- CaSc2Si2O8 in P-3c1: HSE06 calculated minimum vertical band gap 6.355 eV
- O2Si in P6_222, +1.5% isotropic strain within the (11-20) plane: PBEsol calculated minimum vertical band gap 5.597 eV [experimental value: unstrained O2Si (P42/mnm): optical gap = 8.75 eV (single crystal, 290 K, optical absorption threshold)]